DFT (r2SCAN) predicts that V$_{2}$LiNa$_{3}$O$_{7}$ (No. 20) has a total magnetic moment per atom of 0.00 Bohr magnetons per atom.
PBE+U predicts that Zn$_{6}$Eu$_{3}$Ge$_{2}$ (No. 229) has a total magnetic moment per atom of 1.98 Bohr magnetons per atom.
DFT (r2SCAN) predicts that Pd$_{5}$CoFe$_{4}$ (No. 123) has a total magnetic moment per atom of 1.61 Bohr magnetons per atom.
DFT-PBEsol predicts that Ta$_{3}$CrV$_{2}$C$_{6}$ (No. 12) (biaxial ε$_{∥}$ = +0.8%, (100) plane) has a total magnetic moment per atom of 0.11 Bohr magnetons per atom.
DFT-PBEsol predicts that Cu$_{5}$Co (No. 123) has a total magnetic moment per atom of 0.27 Bohr magnetons per atom.
As measured, BiFeO3 (perovskite) has a saturation moment per atom of 0.01 μB (in a saturating field, 5 K, weak ferromagnetism of canted antiferromagnet, epitaxial film, SQUID magnetometry). hybrid DFT (HSE06) gives R-phase bismuth ferrite (under an applied pressure of 1.5 GPa) a total magnetic moment per atom of 0.00 Bohr magnetons per atom.
DFT-PBEsol predicts that FeScLa$_{2}$O$_{6}$ (No. 123) (lattice parameters set to La$_{2}$ScAlO$_{6}$ values) has a total magnetic moment per atom of 0.23 Bohr magnetons per atom.
DFT (r2SCAN) predicts that CoRe$_{2}$Si (No. 216) has a total magnetic moment per atom of 0.53 Bohr magnetons per atom.
AM05 gives MnTiBa$_{2}$Sb$_{4}$ (No. 119) (remark: doubtful) a total magnetic moment per atom of 0.38 Bohr magnetons per atom.
DFT (r2SCAN) predicts that Ca7MnRh2O12 (R32) has a total magnetic moment per atom of 0.14 Bohr magnetons per atom.
LAK predicts that ReMg$_{4}$N$_{4}$ (No. 215) (biaxial ε$_{∥}$ = +3%, (001) plane) has a total magnetic moment per atom of 0.00 Bohr magnetons per atom.
DFT (LDA) gives Cu$_{3}$Mn$_{2}$ (No. 12) (biaxial ε$_{∥}$ = +3%, (001) plane) a total magnetic moment per atom of 1.27 Bohr magnetons per atom.
DFT-PBE predicts that Sr2RuSnO6 (P4/mcc) has a total magnetic moment per atom of 0.20 Bohr magnetons per atom.
DFT (LDA) gives Mn2Zn2N (Cmmm) (remark: not the ground state) a total magnetic moment per atom of 0.59 Bohr magnetons per atom.
DFT (LDA) predicts that barium iron niobate (Ba$_{2}$FeNbO$_{6}$) (No. 123) has a total magnetic moment per atom of 0.42 Bohr magnetons per atom.
Measurements on SnNiRhMn (L2_1 Heusler, Fm-3m) at ambient pressure find a saturation moment per atom of 1.01 μB. DFT (r2SCAN) gives SnNiRhMn (No. 216) (under an applied pressure of 15 GPa) a total magnetic moment per atom of 1.16 Bohr magnetons per atom.
Experiment gives Fe (phase not stated) a saturation moment per atom of 2.22 μB (bulk crystalline). DFT (LDA) gives Fe (Fm-3m) (remark: doubtful) a total magnetic moment per atom of 0.02 Bohr magnetons per atom.
WC predicts that PdCo2Ni (P4/mmm) (remark: doubtful) has a total magnetic moment per atom of 1.15 Bohr magnetons per atom.
DFT-PBE gives TiNiP (Pnma) a total magnetic moment per atom of 0.00 Bohr magnetons per atom.
WC predicts that ScAu2NiO4 (P-3m1) (remark: not the ground state) has a total magnetic moment per atom of 0.12 Bohr magnetons per atom.
DFT-PBE gives CdNiMn$_{2}$ (No. 123) (lattice parameters set to Mn$_{2}$NiAg values) a total magnetic moment per atom of 2.00 Bohr magnetons per atom.
Measurements on PdCo (alloy, Fm-3m) find a saturation moment per atom of 1.165 μB (magnetic induction). DFT-PBEsol predicts that PdCo (No. 25) (ferromagnetic) has a total magnetic moment per atom of 1.09 Bohr magnetons per atom.
revPBE gives a sheet of ZrVSe$_{4}$ (+2.4% in-plane biaxial strain) a total magnetic moment per atom of 0.18 Bohr magnetons per atom.
DFT-PBE gives TaNb$_{2}$VO$_{8}$ (No. 10) (under uniaxial strain of +2% in the [100] direction) (remark: doubtful) a total magnetic moment per atom of 0.01 Bohr magnetons per atom.